Calculated properties

Calculations on BiOF (space group R-3m) with hybrid DFT (HSE06) yield an atomic volume of 15.6 Å3/atom. In the lab, BiOF (P4/nmm) shows a volume of 14.57 Å³/atom (diffraction).
Calculations on L12 TaCo3 (space group Pm-3m) ((001) plane strained biaxially by -0.75%) with DFT (PBEsol) yield an atomic volume of 11.5 Å3/atom. In experiments on unstrained TaCo3 (Pm-3m), the volume is 12.36 Å³/atom (diffraction).
With SevenNet-l3i5+D3(BJ) (machine-learned potential), we obtain for monoclinic Na2Li2SnO4 (space group C2/m) an atomic volume of 11.8 Å3/atom.
With optB88-vdW, we obtain for monoclinic Ag2MgGeSeTe3 (space group Cm) an atomic volume of 31.8 Å3/atom.
With r²SCAN+D3(BJ), we obtain for TiTeSe2S2 (space group P-1) (+3.6% biaxial strain in the (100) plane) an atomic volume of 24.9 Å3/atom.
With PET-OMAD-S (machine-learned potential), we obtain for tetragonal Ta2WSi2 (space group P4/mbm) an atomic volume of 15.0 Å3/atom.
With hybrid DFT (HSE06), we obtain for orthorhombic Nb5Mo (space group Cmmm) (-3.6% strain applied along the [010] axis) an atomic volume of 17.3 Å3/atom.
With r²SCAN+rVV10, we obtain for Cd5ZnSSe5 (space group R3) (+0.5% biaxial strain in the (0001) plane) an atomic volume of 26.9 Å3/atom.
Calculations on monoclinic Sr2Ca2Mg2P2BiSb (space group Cm) with DFT (PBEsol) yield an atomic volume of 28.1 Å3/atom.
Calculations on orthorhombic HgZnTe2 (space group Pmc21) with PET-OMat-S (machine-learned potential) yield an atomic volume of 33.0 Å3/atom.
With DFT (r2SCAN), we obtain for hexagonal BaPtCu4 (space group P-6m2) an atomic volume of 17.2 Å3/atom.
Calculations on orthorhombic Si2N2O (space group Cmc21) with DFT (PBEsol) yield an atomic volume of 12.0 Å3/atom. In the lab, it shows a volume of 11.70 Å³/atom (diffraction).
With PET-OMAD-S (machine-learned potential), we obtain for monoclinic CaMgC2N4 (space group P2/m) an atomic volume of 12.4 Å3/atom.
Calculations on Al2GaAsP2 (space group I-4m2) with DFT-LDA yield an atomic volume of 20.8 Å3/atom.
Calculations on GaAl2B2P5 (space group R3m) with DFT (PBEsol) yield an atomic volume of 16.7 Å3/atom.
Calculations on rhombohedral Lu2BiTe (space group R-3m) with MS-PBEl yield an atomic volume of 28.0 Å3/atom.
With hybrid DFT (HSE06), we obtain for orthorhombic Ti2Cr (space group Cmcm) ((001) plane strained biaxially by -1%) an atomic volume of 14.9 Å3/atom.
With PET-OMAD-S+D3(BJ) (machine-learned potential), we obtain for cubic RbMgCl3 (space group Pm-3m) ((110) plane strained biaxially by -1%) an atomic volume of 23.3 Å3/atom. In the lab, unstrained RbMgCl3 (P63/mmc) shows a volume of 25.54 Å³/atom (diffraction).
Calculations on trigonal In3GaP4 (space group P3m1) with GFN1-xTB (tight binding) yield an atomic volume of 25.3 Å3/atom.
With rev-vdW-DF2, we obtain for tetragonal HfPdAl2 (space group P4/mmm) an atomic volume of 16.5 Å3/atom.
With MACE-MPA-0 (machine-learned potential), we obtain for monoclinic BaPb2V6O18 (space group C2) an atomic volume of 16.2 Å3/atom.
With DFT (r2SCAN), we obtain for RbHBrI (space group Pm) an atomic volume of 42.3 Å3/atom.
Calculations on tetragonal W5Mo4 (space group I4/mmm) ((100) plane strained biaxially by -1%) with EAM (force field) yield an atomic volume of 15.6 Å3/atom.
Calculations on monoclinic SnPb2SiO8 (space group C2/m) with hybrid DFT (HSE06) yield an atomic volume of 11.7 Å3/atom.